According to r2SCAN meta-GGA, MoW2N3 (Amm2) ((001) in-plane biaxial strain of +1%) has a volume of 10.3 Å³ per atom.

At the DFT (PBEsol) level, InGaAl2S5O (P1) (-1.5% biaxial strain in the (001) plane) shows a volume of 18.4 Å³ per atom.

According to CHGNet 0.3.0 (machine-learned potential), monoclinic NbAlO4 has a volume of 12.2 Å³ per atom.

According to DFT (PBEsol), Mn2NCl (P3m1) (spins alternating (11-20) planes) has a volume of 13.5 Å³ per atom.

According to DFT (PBE), Al2LuScO6 (I-42m) has a volume of 9.7 Å³ per atom.

According to DFT-LDA, AuSbTe2 (R3m) has a volume of 26.2 Å³ per atom.

At the Stillinger-Weber (force field) level, CdHgSeTe (Pmm2) ((010) in-plane biaxial strain of -4.5%) shows a volume of 29.3 Å³ per atom.

According to DFT (PBEsol), Sn4NbSc (I422) has a volume of 22.8 Å³ per atom.

According to MACE-MPA-0 (machine-learned potential), ErHF (F-43m) (at 12 GPa) has a volume of 11.2 Å³ per atom.

At the DFT (PBEsol) level, NiCoFe2 (P3m1) shows a volume of 10.0 Å³ per atom.

At the r2SCAN meta-GGA level, CuAsF4 (R-3m) shows a volume of 12.0 Å³ per atom.

According to PET-MAD-S 1.6 (machine-learned potential), Ca2Si3C (R32) (uniaxial strain ε = -2.4% along [1-100]) has a volume of 17.5 Å³ per atom.

According to DFT (PBE), IrCoRuSi6 (Imm2) has a volume of 14.3 Å³ per atom.

In the lab, unstrained SnZnCu2Se4 (I-42m) shows a volume of 22.93 Å³/atom (diffraction). At the PBEsol+U level, kesterite SnZnCu2Se4 (I-4) ((001) in-plane biaxial strain of +2.4%) shows a volume of 22.9 Å³ per atom.

According to PET-MAD-S 1.6 (machine-learned potential), NbTiHfN3 (P3m1) has a volume of 10.7 Å³ per atom.

At the revPBE level, CoFeMn2 (P4/mmm) shows a volume of 11.8 Å³ per atom.